DFT results

Task: estimate the DFT (r2SCAN) result for ZrAsS (P4/nmm, tetragonal).
Answer: average volume per atom 18.4 Å3/atom

In the lab, Ti3Rh5 (Pbam) shows a volume of 14.24 Å³/atom (diffraction).
Q: What does DFT (r2SCAN) give for Ti3Rh5 (P21/m, monoclinic)?
A: The average volume per atom is 14.4 Å3/atom.